formula & space group & system & theory & result & observed \\
\hline
Ag4 Pd1 Pt4 & No. 139 & - & r2SCAN meta-GGA & formation energy 0.0 eV per atom & - \\
C4 Hf2 Ta1 W1 & No. 65 & - & DFT (PBEsol) & bulk modulus 307 GPa & - \\
Ba4 O3 & No. 215 & ε$_{biax}$ = +3.6% in the (111) plane & r2SCAN+D3(BJ) & computed smallest direct gap 0.516 eV & - \\
B2 NiAl & - & - & optB88-vdW & volume 12 Å³ per atom & volume 11.96 Å³/atom (diffraction) \\